DFT results

Formula	Space group	System	experiment	Method	Remark	Result
rhombohedral Ge2BiGaTe5	R3m, #160	-	-	DFT (LDA)	-	heat of formation -0.13 eV atom⁻¹
trigonal NbSbI	P3m1, #156	-	-	PBEsol+SOC	-	average DOS within approximately ±0.2 eV of the Fermi level 0.936 states/eV per atom; Fermi-surface average of v_F 3.165 10⁵ m/s
monoclinic Mg3Zn3SSe5	Cm, #8	+2.25% biaxial strain in the (001) plane, other dimensions held	-	DFT-r2SCAN	-	CBM effective mass 0.17 m₀
Ag5Bi3Sb4	Pmm2	-	-	DFT (LDA)	-	average volume per atom 23.9 Å3/atom
hexagonal InMnO3	P63cm, #185	-	ordered moment = 3.25 μB (for Mn, at 1.5 K, by neutron diffraction, on a powder)	PBE+U	-	largest single-site spin moment (m_max) 3.850 μ_B
tetragonal lead titanate	-	on the lattice of BaTiO3	-	DFT-PBEsol	-	calculated band-gap energy 1.67 eV
trigonal Ge2Ga2Te5	P-3m1, #164	-2.4% biaxial strain in the (0001) plane	-	rVV10	doubtful: the k-mesh, or the interpolation on it, may be too coarse	average DOS within approximately ±0.2 eV of the Fermi level 0.512 states/eV per atom
SnBi4Te7	P-3m1	-0.75% biaxial strain in the (0001) plane	-	HSE06@PBE	doubtful: the step to a band edge, which was taken from another method's bands, may not hold here	calculated band-gap energy 0.61 eV